Experiment gives unstrained BaZrO3 (Pm-3m) a shear modulus of 97.2 GPa (polycrystal, 96% dense, 298 K), a Young's modulus of 240.5 GPa (polycrystal, 96% dense, 298 K) and a Poisson's ratio of 0.237 (polycrystal, 96% dense, 298 K).
Q: What does SevenNet-l3i5 (machine-learned potential) give for BaZrO3 (space group Pm-3m) (on the lattice of BaNpO3)?
A: The arithmetic mean of the Voigt and Reuss shear moduli is 64.98 GPa, the VRH Young's modulus is 157.9 GPa, the elastic constant C11 is 170.0 GPa, the elastic constant C12 is 53.59 GPa, the elastic constant C44 is 69.94 GPa and the ν_VRH is 0.215.

Q: What does PBEsol give for double perovskite Ba2CdWO6?
A: The arithmetic mean of the Voigt and Reuss shear moduli is 57.11 GPa, the VRH Young's modulus is 150.0 GPa, the elastic constant C11 is 223.1 GPa, the elastic constant C12 is 89.60 GPa and the elastic constant C44 is 51.46 GPa.

Q: What does MACE-MPA-0 (machine-learned potential) give for TiVMoN3 (space group P3m1)?
A: The arithmetic mean of the Voigt and Reuss shear moduli is 104.7 GPa, the VRH Young's modulus is 276.3 GPa, the elastic constant C11 is 424.8 GPa, the elastic constant C12 is 177.2 GPa, the elastic constant C13 is 202.2 GPa and the elastic constant C33 is 309.1 GPa.

Task: estimate the PET-MAD-S 1.6 (machine-learned potential) result for CsAg2CdF5 (space group Immm, no. 71).
Answer: arithmetic mean of the Voigt and Reuss shear moduli 13.20 GPa, VRH Young's modulus 36.78 GPa, ν_VRH 0.393, polycrystalline longitudinal elastic wave velocity vl 3.573 km s⁻¹, S-wave velocity of the polycrystalline material 1.498 km s⁻¹ and elastic-constant Debye temperature TD 194.5 K

Q: What does PET-OMAD-S (machine-learned potential) give for LiScInAl (space group Pmmm, no. 47) (remark: doubtful: it relaxed to a cell whose proportions differ from the given one's by over 8%)?
A: The arithmetic mean of the Voigt and Reuss shear moduli is 27.68 GPa, the VRH Young's modulus is 71.33 GPa, the ν_VRH is 0.288, the polycrystalline longitudinal elastic wave velocity vl is 4.694 km s⁻¹, the S-wave velocity of the polycrystalline material is 2.560 km s⁻¹ and the elastic-constant Debye temperature TD is 318.4 K.

Task: estimate the PBEsol result for CaCdV2O7 (space group C2).
Answer: arithmetic mean of the Voigt and Reuss shear moduli 28.38 GPa, VRH Young's modulus 76.57 GPa, ν_VRH 0.349, polycrystalline longitudinal elastic wave velocity vl 5.613 km s⁻¹ and S-wave velocity of the polycrystalline material 2.704 km s⁻¹

Q: What does PBEsol give for BaHgAsF (space group P4/nmm, no. 129)?
A: The arithmetic mean of the Voigt and Reuss shear moduli is 17.01 GPa, the VRH Young's modulus is 45.91 GPa, the elastic constant C11 is 102.0 GPa, the elastic constant C12 is 32.09 GPa, the elastic constant C13 is 37.28 GPa and the elastic constant C33 is 57.14 GPa.

Task: estimate the MACE-MPA-0 (machine-learned potential) result for TiMnCo4 (space group F-43m, no. 216).
Answer: arithmetic mean of the Voigt and Reuss shear moduli 71.10 GPa, VRH Young's modulus 186.2 GPa, elastic constant C11 242.2 GPa, elastic constant C12 122.8 GPa, elastic constant C44 79.88 GPa and ν_VRH 0.309

Q: What does SevenNet-l3i5 (machine-learned potential) give for V3WCo2Ge3 (space group Amm2, no. 38) (remark: doubtful: it relaxed to a cell whose proportions differ from the given one's by over 8%)?
A: The arithmetic mean of the Voigt and Reuss shear moduli is 38.42 GPa, the VRH Young's modulus is 108.1 GPa, the ν_VRH is 0.407, the polycrystalline longitudinal elastic wave velocity vl is 5.216 km s⁻¹, the S-wave velocity of the polycrystalline material is 2.061 km s⁻¹ and the elastic-constant Debye temperature TD is 290.5 K.

Q: What does PET-MAD-S 1.6 (machine-learned potential) give for Li2MgZrSeS3 (space group Pm, no. 6)?
A: The arithmetic mean of the Voigt and Reuss shear moduli is 34.24 GPa, the VRH Young's modulus is 84.29 GPa, the ν_VRH is 0.231, the polycrystalline longitudinal elastic wave velocity vl is 5.362 km s⁻¹, the S-wave velocity of the polycrystalline material is 3.171 km s⁻¹ and the elastic-constant Debye temperature TD is 394.9 K.

Task: estimate the PBEsol result for In5Ga2Sb7 (space group R3m).
Answer: arithmetic mean of the Voigt and Reuss shear moduli 21.29 GPa, VRH Young's modulus 55.04 GPa, elastic constant C11 75.59 GPa, elastic constant C12 30.71 GPa, elastic constant C13 26.09 GPa and elastic constant C33 81.44 GPa

Q: What does PET-OMat-S (machine-learned potential) give for CaRuN3 (space group Cmcm)?
A: The arithmetic mean of the Voigt and Reuss shear moduli is 19.45 GPa, the VRH Young's modulus is 54.73 GPa, the ν_VRH is 0.407, the polycrystalline longitudinal elastic wave velocity vl is 5.304 km s⁻¹, the S-wave velocity of the polycrystalline material is 2.100 km s⁻¹ and the elastic-constant Debye temperature TD is 295.4 K.

Q: What does r2SCAN+rVV10 give for Bi2Sb2Te3 (space group R-3m, no. 166)?
A: The arithmetic mean of the Voigt and Reuss shear moduli is 20.00 GPa, the VRH Young's modulus is 50.55 GPa, the elastic constant C11 is 76.13 GPa, the elastic constant C12 is 24.42 GPa, the elastic constant C13 is 25.17 GPa and the elastic constant C33 is 37.83 GPa.

In experiments on CuZnInSe3 (alloy, F-43m), the Debye temperature is 223 K (calorimetric, fit of Cp/T against T² below 6 K).
Task: estimate the MACE-MPA-0 (machine-learned potential) result for CuZnInSe3 (space group Cm).
Answer: arithmetic mean of the Voigt and Reuss shear moduli 19.63 GPa, VRH Young's modulus 52.15 GPa, ν_VRH 0.328, polycrystalline longitudinal elastic wave velocity vl 3.785 km s⁻¹, S-wave velocity of the polycrystalline material 1.915 km s⁻¹ and elastic-constant Debye temperature TD 219.0 K

Q: What does rev-vdW-DF2 give for CaPbZn2O2S2 (space group P3m1, no. 156) (in the SrPbZn2O2S2 lattice)?
A: The arithmetic mean of the Voigt and Reuss shear moduli is 26.92 GPa, the VRH Young's modulus is 69.29 GPa, the elastic constant C11 is 100.2 GPa, the elastic constant C12 is 37.51 GPa and the elastic constant C13 is 33.19 GPa.

Task: estimate the PET-OMat-S (machine-learned potential) result for W2IrCo2Si4 (space group P3m1).
Answer: arithmetic mean of the Voigt and Reuss shear moduli 74.96 GPa, VRH Young's modulus 198.1 GPa, elastic constant C11 286.4 GPa, elastic constant C12 139.3 GPa, elastic constant C13 128.0 GPa and elastic constant C33 295.6 GPa